compound, symmetry, system, method, remark, result, expt.
hexagonal TaNbVN₃, P6̄m2, P-6m2 order with 14% unlike pairs, revPBE, doubtful: it includes the strain energy of another functional's geometry, enthalpy of formation -1.2 eV per atom, -
cubic calcium titanate, -, at 1.5 GPa, rigid-ion Morse (force field), -, atomic volume 11 Å3/atom, CaTiO3 (Pnma) at ambient pressure: volume = 11.17 Å³/atom (diffraction)
clausthalite (lead selenide), -, -, GGA-PBEsol, -, atomic volume 28 Å3/atom, volume = 28.71 Å³/atom (diffraction)
Ta2O5, Cmmm, "+2% biaxial strain in the (100) plane, other dimensions held", GGA-PBE, without LO-TO splitting, highest-frequency Γ mode without LO–TO splitting 780 cm-1, -
red mercuric iodide, -, -, MACE-MPA-0+D3(BJ) (machine-learned potential), -, atomic volume 41 Å3/atom, volume = 39.46 Å³/atom (diffraction)
GaN, P-6m2, -, B3LYP, -, theoretical electronic band gap 2.9 eV, "GaN (wurtzite, P63mc): band gap = 3.39 eV (298 K)"
CrMoCN, Cm, -, GGA-PBEsol, -, average Mo-site bond length (6 nearest neighbors) 2.154 Å, -
orthorhombic TaMo₂, Fmmm, -, GGA-PBE, -, lattice constant a 3.205 Å; cell length b 4.596 Å; c-axis lattice parameter 13.46 Å; crystallographic density Dx 12.49 g/cc; mean nearest-neighbour (NN) spacing 2.727 Å; minimum first-shell distance around Mo 2.697 Å, -
monoclinic Ge₂BiSb₃Te₈, Cm, -2.4% uniaxial strain along [100], GGA-PBEsol, -, lattice constant a 13.06 Å; cell length b 6.019 Å; c-axis lattice parameter 12.26 Å; crystallographic density Dx 6.547 g/cc; mean nearest-neighbour (NN) spacing 2.817 Å; minimum first-shell distance around Ge 2.718 Å, -
monoclinic CuAlMo₂Se₈, P2, -, GGA-PBEsol, -, atomic volume 20 Å3/atom, -
orthorhombic NbW₂Mo, Imm2, +5.4% shear strain between [001] and [100], GGA-PBE, -, mean nearest-neighbour (NN) spacing 2.689 Å; minimum first-shell distance around W 2.681 Å; longest W–X distance (X = first-shell neighbor) 2.868 Å, -
rhombohedral Sn₄Se₃Te, R3̄m, -, TPSS, doubtful: it includes the strain energy of another functional's geometry, enthalpy of formation -0.4 eV per atom, -